DFT results

NbB6 (Pm-3m)
functional: PBE
magnetic moment: 0.00 μB/atom

rhombohedral Mg2WTe2Cl4 (#160)
functional: r²SCAN
electronic permittivity by r2SCAN: 6.68

orthorhombic ordered Ac2Te2.5S0.5 (#26)
functional: r2SCAN+rVV10
volume: 35.7 Å³/atom

tetragonal GdIrP (gadolinium iridium phosphide) (#109)
functional: r²SCAN
volume: 19.0 Å³/atom

orthorhombic MnFeO2 (manganese iron oxide) (#26)
functional: r2SCAN+U
volume: 12.8 Å³/atom

rhombohedral magnesium indium selenide (#166)
functional: r²SCAN
magnetic moment: 0.00 μB/atom

tetragonal Cs2SrCaBr6 (cesium strontium calcium bromide) (#87)
functional: G0W0@r2SCAN
calculated excess of the least direct gap over the band gap by G0W0, before the exciton: 0.02 eV

cubic VCoGa8 intermetallic (#221)
functional: r²SCAN
magnetic moment: 0.00 μB/atom

Hg3S2F2 (I213)
functional: r2SCAN with spin-orbit coupling
spin splitting at the valence edge in r2SCAN: 11 meV
Rashba coefficient of the valence edge in r2SCAN: 0.16 eV Å
share of the valence edge's spins on one axis in r2SCAN: 88 %
overall share of the valence edge's spins on one axis in r2SCAN: 33 %
spin splitting at the conduction edge in r2SCAN: 0.000 meV

monoclinic manganese(III) oxychloride (#11)
functional: r2SCAN+U
magnetic moment: 0.00 μB/atom

orthorhombic Ca3FeO5 (calcium iron oxide) (#71)
functional: r2SCAN+U
volume: 12.5 Å³/atom

sylvanite AgAuTe4
functional: r²SCAN
density: 7.66 g/cm³
energy above competing phases: -27 meV/atom
cohesive energy: 2.64 eV/atom
observed: density = 8 g/cm³ (sylvanite)

tetragonal Li2FeAlO4 (lithium iron aluminum oxide) (#121)
functional: r²SCAN
largest atomic moment: 3.70 μB
magnetisation: 0.00 T
lead of parallel spins over the best other order: -11.1 meV per magnetic atom

Cs2CaSnBr6 (Fm-3m)
functional: an optimally tuned hybrid (PBE-based)
tuned share of exact exchange at short range: 45.7 %
spread of the Wannier function that it's tuned on: 1.91 Å²

Heusler Co2NbSn
functional: r2SCAN+rVV10
volume: 14.5 Å³/atom
observed: volume = 14.56 Å³/atom (diffraction)

tetragonal RhHgPb intermetallic (#127)
functional: r2SCAN+rVV10
shear modulus: 38 GPa
Young's modulus: 100 GPa

orthorhombic CaCdSb2 (calcium cadmium antimonide) (#62)
functional: r2SCAN+rVV10
formation energy: -0.62 eV/atom

orthorhombic YIr2BeB (yttrium iridium beryllium boride) (#43)
functional: PBE
formation energy: -0.69 eV/atom

Pt5TlSi (P4/mmm)
functional: r²SCAN
magnetic moment: 0.00 μB/atom

tetragonal LuMn4P2 (lutetium manganese phosphide) (#136)
functional: r²SCAN
magnetic moment: 0.00 μB/atom

NaBC5 (Pm)
functional: r²SCAN
volume: 11.1 Å³/atom

rhombohedral cadmium fluoride (#166)
functional: r2SCAN+rVV10
density: 6.28 g/cm³
energy above competing phases: 87 meV/atom
cohesive energy: 3.48 eV/atom
observed: CdF2 (Fm-3m): density = 6.33 g/cm³ (298 K), cohesive energy = 3.32 eV per atom (heats of formation)

rhombohedral LiNdSeS (#160)
functional: r²SCAN
formation energy: -1.98 eV/atom

hexagonal Sc6Be16Si7 (scandium beryllium silicide) (#174)
functional: a learned potential, which relaxed it where DFT didn't
volume, as a learned potential alone relaxes it: 12.57 Å³ per atom
formation energy, as a learned potential alone relaxes it: -0.337 eV per atom
energy above rivals, as a learned potential alone relaxes it: 51 meV per atom

orthorhombic Cu2MnO4 (copper manganese oxide) (#18)
functional: r²SCAN
density: 5.95 g/cm³
energy above competing phases: 85 meV/atom
cohesive energy: 4.41 eV/atom

RbCoO2 (Ama2), transition: Néel
functional: r2SCAN+U fit to orders
Curie-Weiss temperature by the fit to orders: -1324 K
magnon bandwidth by the fit to orders: 151 meV
magnon speed by the fit to orders: 52.4 km/s

NaCuSe (P63/mmc)
functional: r²SCAN
density: 4.63 g/cm³
energy above competing phases: 23 meV/atom

tetragonal Cu2Mn3Te4 (copper manganese telluride) (#121)
functional: r2SCAN+rVV10
calculated least direct gap: 1.08 eV

tetragonal CaB2C2 (#140)
functional: r²SCAN
volume: 10.6 Å³/atom

hexagonal KCo4O8 (potassium cobalt oxide) (#194)
functional: r²SCAN
remark: the magnetic order is undecided
magnetic moment: 0.00 μB/atom

monoclinic CuMnF4 (copper manganese fluoride) (#12), element: Mn
functional: PBEsol+U+V (U and V by linear response)
largest moment of an atom by PBEsol+U+V: 4.14 μB

orthorhombic HfCuSi (hafnium copper silicide) (#62)
functional: PBE
magnetic moment: 0.00 μB/atom